formula, space group, system, method, result, experimental value
RbSc21Se30, C2/m, -, r2SCAN, cell volume per atom 26.0 Å³ per atom, -
(110)-oriented ZnAlCrSe4 surface, Imma, slab: large, the study of adsorption in HSE06 (starting from r2SCAN's structures), ΔE_ads(CO) at the HSE06 level -0.72 eV, -
NaSr2LaMg4Be4Al8N16, I-4, no spin, r2SCAN, ΔHf -1.26 eV atom⁻¹, -
FeSi-type RuSi, P213, (100) surface, the study of adsorption in BEEF-vdW (on RPBE's structures), BEEF-vdW error estimate for E_ads(H) 0.07 eV, -
Cs2CuGaBi2, P42/m, -, r2SCAN, ΔHf -0.27 eV atom⁻¹, -
Pt3AuSb8, R-3, -, r2SCAN+rVV10, modulus of elasticity in shear 57 GPa; modulus of elasticity 146 GPa, -
Zn2AlSbTe2, Cc, -, r2SCAN+rVV10, compression modulus 52 GPa, -
MgPtSi, Pnma, -, r2SCAN, ΔHf -0.77 eV atom⁻¹, -
CsTh6Al9Si7As2, P-6m2, -, r2SCAN, surface energy of the most stable facet and termination 0.30 J m⁻², -
(0001)-oriented Ti3Au2C2 surface, R-3m, -, r2SCAN, E_surf 0.81 J m⁻², -
RbK2NaIn4O8, R-3m, (10-116) surface, the study of adsorption in HSE06 (starting from r2SCAN's structures), ΔE_ads(CO) at the HSE06 level -0.79 eV, -
CuHg2InSe4, Cm, -, HSE06, calculated band gap 0.24 eV, -
K6Li4Ba5Mg5H30, P1, -, r2SCAN, electronic part of the relative permittivity at the r²SCAN level 3.62, -
HfTaTe, P4/nmm, -, r2SCAN+rVV10, compression modulus 64 GPa, -
Ta3W2Au2, I4/mmm, -, r2SCAN, ΔHf -0.13 eV atom⁻¹, -
Co8Si, I4/mmm, -, r2SCAN, cell volume per atom 10.9 Å³ per atom, -
BaGeSiO5, P21/m, carriers: electrons, HSE06, "minimum vertical separation between the two lowest conduction bands near the CBM (HSE06, up to 5 eV) 0.71 eV", -
(001)-oriented KMg12O10F5 surface, P4/mmm, -, r2SCAN, E_surf 0.68 J m⁻², -
Pd5Au2Hg2Sb, Cmmm, -, r2SCAN, ΔHf -0.22 eV atom⁻¹, -
Mn2Fe2Rh5Hg3, Cmme, -, r2SCAN, calculated band gap 0.00 eV, -
Gd4Y12O23, P1, -, r2SCAN, ΔHf -3.75 eV atom⁻¹, -
Ta2NiRhB2, Pmn21, -, r2SCAN, density ρ 13.06 g/cc; decomposition energy (negative if stable) 72 meV per atom; cohesion energy 7.04 eV atom⁻¹; Fermi-level density of states 0.45 per eV per atom, -
Be3ScN3, P63/mmc, -, "the study of doping limits (r2SCAN, against HSE06's band edges)", p-type dopability limit above the valence band edge 0.94 eV; n-type dopability limit below the conduction-band minimum (CBM) -0.26 eV; larger of the doping-limit offsets EC − E_lim(n) and E_lim(p) − EV 0.94 eV, -
TmCoGa5, P4/mmm, "(113) surface, no spin", r2SCAN, E_surf 1.29 J m⁻², -
Sc2ZrTi2C4, C2/m, -, r2SCAN, density ρ 4.54 g/cc; cohesion energy 6.76 eV atom⁻¹; Fermi-level density of states 0.326 per eV per atom, -
CaSnTe2, R-3m, -, r2SCAN+rVV10, ΔHf -1.06 eV atom⁻¹, -
MoGaGe, Pnma, -, r2SCAN, ΔHf 0.00 eV atom⁻¹, -
(110)-oriented MgAl6SiAs8 surface, P-421m, -, r2SCAN, E_surf 0.82 J m⁻², -
ZrI2, P63/mmc, -, r2SCAN+rVV10, net magnetic moment μ 0.00 μB/atom, -
Mg2CdO3, P-3m1, -, r2SCAN+rVV10, calculated band gap 2.74 eV, -
β-Li3TaO4, -, -, HSE06, cell volume per atom 9.3 Å³ per atom, "volume = 9.43 Å³/atom (293 K, diffraction)"
Zn2GeO4, R-3, -, r2SCAN, compression modulus 122 GPa, "bulk modulus = 117.8 GPa (powder, 295 K, synchrotron X-ray diffraction in a diamond anvil cell)"